compound, space group, functional, theoretical bandgap [eV], expt.
monoclinic ZnLi2F4, C2/m, HSE06, 7.6, -
orthorhombic ReP3, Pnma, HSE06, 0.6, -
monoclinic Th2AsO3, C2/m, HSE06, 1.4, -
tetragonal AuCs2H, P4/mmm, HSE06, 1.7, -
LiSiAsS, P3m1, HSE06, 2.2, -
orthorhombic BaK4Si3O9, Ama2, G0W0 with spin-orbit coupling, 7.5, -
tetragonal Bi2IrRhZr2, I-42d, HSE06, 1.4, -
Hg2SeS, P-4m2, HSE06, 0.0, -
cubic PbF2, Fm-3m, HSE06, 5.7, "band gap = 5.0 eV (CaF2 type, approximate)"
tetragonal Sc2Ba3O5Cl2, I4/mmm, GW (G0W0@r²SCAN), 5.8, -
KSbAs, C2/m, HSE06, 0.5, -
tetragonal VSrO2N, P4mm, DD-r²SCANH with spin-orbit coupling, 2.6, -
BaIrTlH6, F-43m, G0W0 with spin-orbit coupling, 3.2, -
tetragonal CdCu4SeI4, I-4m2, HSE06+D3, 1.7, -
tetragonal Sc2Cu2Ba3O5S2, I4/mmm, HSE06, 3.0, "band gap = 3.24 eV (powder, diffuse reflectance)"
tetragonal MgK2H4, I4/mmm, rev-vdW-DF2, 3.5, -
Hg2PdF4, Immm, HSE06, 2.9, -
orthorhombic Ti2PbO5, Pmmn, HSE06, 3.8, -
HfSeS, P-3m1, HSE06, 1.0, -
monoclinic AgSb2Se3Cl, P2_1/m, HSE06 with spin-orbit coupling, 0.8, -
defect stannite ZnGa2Se4, I-42m, HSE06, 2.1, "band gap = 2.32 eV (defective stannite, single crystal, 298 K, optical absorption)"
cubic MoO3, I23, HSE06, 2.9, "MoO3 (orthorhombic alpha-MoO3, Pnma): band gap = 3.2 eV"
monoclinic ordered GeBr0.5Cl1.5, P2_1/m, HSE06, 3.4, -
SrTiO3, Ima2, HSE06, 3.5, "SrTiO3 (perovskite, Pm-3m): band gap = 3.25 eV (ellipsometry)"